Computed values

[r2SCAN meta-GGA] SnGeHf2O6, sheet, +1.5% biaxial strain in its plane: mean NN distance = 2.055 Å, distance between the outermost atomic planes = 4.156 Å, shortest bond length from Ge to its first coordination sphere = 2.002 Å, distance from germanium to the furthest atom in its first coordination sphere = 2.002 Å
[PBEsol+D3(BJ)] Ga2PSb (space group P-4m2, no. 115): frequency of the lowest Γ-point optical mode (negative values denote imaginary frequencies) = 61.69 cm⁻¹
[DFT-LDA] Cd3Se2Te (space group P3m1, no. 156), +3% biaxial strain in the (0001) plane: average volume per atom = 30.4 Å³ per atom
[HSE06 hybrid DFT] SbVC2, sheet, +1.2% biaxial strain in its plane: theoretical E_g = 0.85 eV
[PET-MAD-S 1.6+D3(BJ) (machine-learned potential)] W4S7Te (space group Cm), +1.6% uniaxial strain along [100], other dimensions held: strain-induced change in total energy = 3.482 meV/atom, uniaxial stress (tension positive) = 3.612 GPa
[DFT-LDA] SnTaVS6, sheet: net spin moment = 0.08 μB/atom
[PBE+D3(BJ)] MgO (space group Pm-3n): average volume per atom = 15.1 Å³ per atom; vs measured: MgO (Fm-3m): volume 9.35 Å³/atom (300 K, diffraction)
[DFT (PBEsol)] SiC (space group R3m), at 3 GPa: electronic DOS in a window of about ±0.2 eV centered on the Fermi energy = 0.160 states/eV per atom
[GW (G₀W₀@LDA)] 2H-WTe2 (space group P63/mmc, no. 194): theoretical E_g = 1.12 eV; vs measured: WTe2 (1T', 6-layer polytype): band gap 0.06 eV (quantum spin Hall monolayer on bilayer graphene/6H-SiC, scanning tunneling spectroscopy)
[MS2] CoGa3 (space group P42/mnm, no. 136): electronic DOS in a window of about ±0.4 eV centered on the Fermi energy = 0.311 states/eV per atom
[Stillinger-Weber (force field)] CdZn5S5Se (space group P3m1): average volume per atom = 21.1 Å³ per atom
[DFT-LDA] GeBi2Te4, sheet, +3% biaxial strain in its plane (remark: doubtful: the gap is so narrow that the bands may be crossed or inverted): theoretical smallest direct gap = 0.420 eV
[HSE06 hybrid DFT] InSe, sheet: ionization potential (IP) = 6.45 eV
[DFT (PBEsol)] CoFe2O4 (space group Fd-3m, no. 227): electronic DOS in a window of about ±0.4 eV centered on the Fermi energy = 0.809 states/eV per atom, near-E_F spin polarization = -91.66 %, max. atomic spin moment m_s = 2.193 μB
[optB88-vdW] HfNiSi2 (space group Pmma), at 3 GPa: electronic DOS in a window of about ±0.2 eV centered on the Fermi energy = 0.438 states/eV per atom
[r2SCAN meta-GGA] PbHgSe2 (space group P-6m2, no. 187), at 2 GPa: theoretical E_g = 0.00 eV
[r2SCAN meta-GGA] RhNiAuZn (space group F-43m, no. 216): net spin moment = 0.24 μB/atom
[PBE+D3] Al2SeS (space group P-6m2) (remark: without LO-TO splitting): highest optical phonon frequency at Γ = 482 cm⁻¹
[DFT (PBE)] MgZnO2 (space group R-3m): theoretical E_g = 2.66 eV; vs measured: MgZnO2 (alloy, P63mc): band gap 4.5 eV (film)
[DFT (PBE)] CrTaO4 (space group Cmmm, no. 65), on the lattice of CrVO4: net spin moment = 0.49 μB/atom
[DFT (PBEsol)] ScInAl2As4 (space group P3m1): conduction-band effective mass = 0.90 m_0
[PBEsol0] cubic BaF2 (space group Fm-3m, no. 225): theoretical E_g = 9.28 eV; vs measured: band gap 10.5 eV
[r2SCAN meta-GGA] Li4GeCO6 (space group C2, no. 5): orientationally averaged effective hole mass (harmonic average) = 2.301 m_0
[r2SCAN meta-GGA] TaSSe, sheet: electronic DOS in a window of about ±0.2 eV centered on the Fermi energy = 0.561 states/eV per atom
[DFT-LDA] Ta4TeSe7 (space group P3m1, no. 156): formation energy = -0.76 eV per atom
[EAM (force field)] C15 ZrMo2 (space group Fd-3m), +1.6% uniaxial strain along [110]: strain-induced change in total energy = 3.324 meV/atom, uniaxial stress (tension positive) = 3.644 GPa
[DFT (PBE)] KSbV2O8 (space group R-3): frequency of the lowest Γ-point optical mode (negative values denote imaginary frequencies) = 40.80 cm⁻¹
[DFT (PBE)] TaNbC2 (space group P-6m2, no. 187), on the lattice of TaNbN2: mean NN distance = 2.216 Å, average distance from the C site to its 6 nearest neighbors = 2.216 Å
[HSE06@PBE] GeSb2SeTe3, sheet: theoretical E_g = 0.53 eV
[DFT-LDA] MoNi2Cu (space group Fm-3m, no. 225): electronic DOS in a window of about ±0.2 eV centered on the Fermi energy = 1.057 states/eV per atom, mean Fermi velocity ⟨v_F⟩ = 2.010 10⁵ m/s
[DFT-LDA] CuAlTe2 (space group P3m1, no. 156): formation energy = -0.23 eV per atom
[DFT (PBE)] YSc2N3 (space group P-3m1): bulk elastic modulus = 181 GPa